Y-Ga compound YGa (space group No. 63)
functional: MACE-MPA-0 (a learned potential that was trained on PBE), at its own relaxed structure and not DFT's
volume: 24.1 Å³ per atom
measured: volume = 23.79 Å³/atom (diffraction)

cubic NbC
functional: revTPSS
volume: 11.2 Å³ per atom
measured: volume = 11.16 Å³/atom (diffraction)

tetragonal SnO
functional: rVV10
volume: 18.7 Å³ per atom
measured: volume = 17.48 Å³/atom (diffraction)

A15 Mo3Al (space group No. 223)
functional: rVV10
volume: 15.6 Å³ per atom